Within PBEsol, cubic PbZrO3 in Pm-3m is found to have a volume of 14.2 Å³/atom. Experiment gives PbZrO3 (Pbam) a volume of 14.25 Å³/atom (300 K, diffraction). Al₃C₅Ti₃ in P6₃/mmc, no. 194 was studied in r2SCAN, where its volume equals 10.6 Å³/atom. CGe in P6₃/mmc, no. 194 was studied in rev-vdW-DF2, where its volume equals 16.2 Å³/atom. Within r2SCAN+rVV10, PbSi3C3Sn in P3m1 is found to have a volume of 16.0 Å³/atom. BrNNaTi in R3m, no. 160 ((11-20) in-plane biaxial strain of +1%) was studied in PBEsol, where its volume equals 16.1 Å³/atom. V-phase Ni₄Si₇Ti₄ was studied in PBE, where its volume equals 13.0 Å³/atom. Ga₂InO₆Sc in R3, no. 146 ((0001) in-plane biaxial strain of +1.5%) was studied in r2SCAN, where its volume equals 11.1 Å³/atom. Within LDA, AlNi in R-3m, no. 166 ((0001) in-plane biaxial strain of +0.8%) is found to have a volume of 11.8 Å³/atom. Measurements on unstrained AlNi (Pm-3m) find a volume of 11.96 Å³/atom (diffraction).